First-principles data

Experiment gives Cu3Pt (Pm-3m) a formation enthalpy of -43.19 kJ/mol (powder, direct synthesis calorimetry). DFT (r2SCAN) predicts that Cu3Pt [Pm-3m] has an E_f of -0.16 eV per atom.